{"compound": "Ca7Sn3O2", "space_group": "Cmmm, No. 65", "system": "(010)-oriented surface", "method": "RPBE", "remark": "on (010), next to Ca and Sn", "dissociative adsorption barrier of gas-phase N2 (RPBE) [eV]": 1.50, "RPBE activation energy for N2* dissociation [eV]": 1.62, "RPBE energy of the N2 dissociation transition state relative to the gas-phase molecule and clean surface [eV]": 1.473, "dissociative chemisorption energy of N2 with fragments on neighbouring sites at the RPBE level [eV]": 0.23}
{"compound": "Ba3Au3Zn2", "space_group": "Cmcm", "system": "neutral Zn vacancy", "method": "DFT-PBEsol", "ΔM_tot per vacancy [Bohr magnetons]": 0.00}
{"compound": "Sr8Ga16S31", "space_group": "P1, No. 1", "system": "V_S (q = 0), S-rich chemical potentials", "method": "DFT-r2SCAN", "ΔEf [eV]": 2.0}
{"compound": "Sm3Cu4Ge4", "space_group": "Immm, No. 71", "method": "DFT-r2SCAN", "shear modulus [GPa]": 67, "Young's modulus of elasticity [GPa]": 166}
{"compound": "orthorhombic CrVO4", "space_group": "Cmcm", "method": "r2SCAN+U+rVV10", "shear modulus [GPa]": 63, "Young's modulus of elasticity [GPa]": 159}
{"compound": "Cu4Ge", "space_group": "I4/m", "system": "(121) surface", "method": "the study of adsorption in HSE06 (starting from r2SCAN's structures)", "E_ads of COOH (HSE06) [eV]": 0.02, "COOH adsorption energy minus HCOO adsorption energy with the HSE06 hybrid functional [eV]": 0.84, "E_ads of HCOO (HSE06) [eV]": -0.82}
{"compound": "α-Na2MoO4", "method": "r2SCAN+rVV10", "CBM effective mass [mₑ]": 7.59}
{"compound": "ordered Hg0.25Zn0.75Te", "space_group": "Pmn2_1, No. 31", "method": "DD-r2SCANH with spin-orbit coupling", "calculated band gap Eg [eV]": 1.5}
{"compound": "KLiS", "space_group": "P4/nmm, No. 129", "system": "(001)-oriented surface", "method": "r2SCAN+rVV10", "surface energy [J m-2]": 0.3}
{"compound": "BiSc3S6", "space_group": "P2_1/m, No. 11", "system": "substitutional vanadium on the scandium site", "method": "the study of a defect in HSE06 (with r2SCAN's lattice and size correction)", "depth of the defect donor level from the conduction band edge (HSE06 hybrid functional) [eV]": 2.19, "HSE06 defect acceptor level above the VBM [eV]": 1.21, "HSE06 depth of the defect's deepest level from the nearer band edge [eV]": 1.20}
{"compound": "InSb-IV", "space_group": "Cmcm", "system": "(010) surface", "experimental value": "InSb (F-43m): work function 4.77 eV (300 K, photoelectric emission)", "method": "r2SCAN+rVV10", "work function [eV]": 4.4}
{"compound": "Ca24Co5AlO36", "space_group": "P-3", "method": "r2SCAN+U", "volume [A^3/atom]": 12}
{"compound": "ordered Mg0.5Zn0.5S", "space_group": "Pna2_1, No. 33", "method": "DFT-r2SCAN", "volume [A^3/atom]": 21}
{"compound": "Sr3Te4", "space_group": "C2/m", "method": "r2SCAN+rVV10", "ρ_calc [g cm⁻³]": 4.78, "cohesive energy Ec [eV atom⁻¹]": 3.88}
{"compound": "NaIn7Si4F24", "space_group": "P-43m, No. 215", "method": "PBE0", "total magnetic moment per atom [μB/atom]": 0.0}
{"compound": "Ti4SnO10", "space_group": "P-1, No. 2", "method": "DFT-r2SCAN", "ρ_calc [g cm⁻³]": 4.83, "E_compound − E_competing phases [meV atom⁻¹]": 30, "cohesive energy Ec [eV atom⁻¹]": 6.36}
{"compound": "Sc6N5", "space_group": "C2/m", "system": "interstitial Be", "method": "DFT-r2SCAN", "interstitial beryllium binding energy [eV]": -3.34, "relaxation volume of one Be interstitial [Å3]": 9.6, "net spin moment change of the simulation cell after inserting one beryllium atom [Bohr magnetons]": 1.21}
{"compound": "CdTe", "experimental value": "density 5.85 g/cm³ (300 K), cohesive energy 2.08 eV per atom (zincblende)", "method": "r2SCAN+rVV10", "ρ_calc [g cm⁻³]": 5.75, "cohesive energy Ec [eV atom⁻¹]": 2.43}
{"compound": "KBeAsO4", "space_group": "I-4", "method": "DFT-r2SCAN", "shear modulus [GPa]": 23, "Young's modulus of elasticity [GPa]": 63}
{"compound": "ScPuO4", "space_group": "P2/c, No. 13", "method": "DFT-r2SCAN", "maximum atomic magnetic moment μ_max [Bohr magnetons]": 2.85, "magnetisation μ0M [T]": 0.51, "FM stabilisation energy against the most favourable competing order [meV per magnetic atom]": 1}
{"compound": "La2W2O9", "space_group": "P-1, No. 2", "method": "r2SCAN+rVV10", "crystal elongation from the Wulff construction": 1.18, "flatness of the equilibrium crystal shape": 1.148, "area fraction of the dominant facet family in the Wulff shape [%]": 18, "Wulff-averaged surface energy [J m-2]": 0.90, "formation energy at a particle size of 5 nm [eV atom⁻¹]": -2.978, "equilibrium crystal shape (ECS) sphericity Ψ": 0.91}
{"compound": "Ru2B3", "space_group": "P6_3/mmc, No. 194", "system": "(11-28)-oriented surface", "method": "DFT-r2SCAN", "surface energy [J m-2]": 3.1}
{"compound": "ordered In0.125Ga0.875Sb", "space_group": "F-43m, No. 216", "method": "DFT-r2SCAN", "remark": "without spin-orbit coupling", "calculated band gap Eg [eV]": 0.2}
{"compound": "NdMn2Si2", "space_group": "I4/mmm", "experimental value": "ordered moment 2.83 μB (for Nd, 1.6 K, neutron diffraction), saturation moment per atom 1.03 μB (ThCr2Si2 type, powder, 4.2 K, at 20 kOe, Faraday method)", "method": "DFT-r2SCAN", "remark": "4f moments left out", "maximum atomic magnetic moment μ_max [Bohr magnetons]": 3.44, "magnetisation μ0M [T]": 0.00, "absolute value of the spin polarization at EF [%]": 0.00, "FM stabilisation energy against the most favourable competing order [meV per magnetic atom]": -84}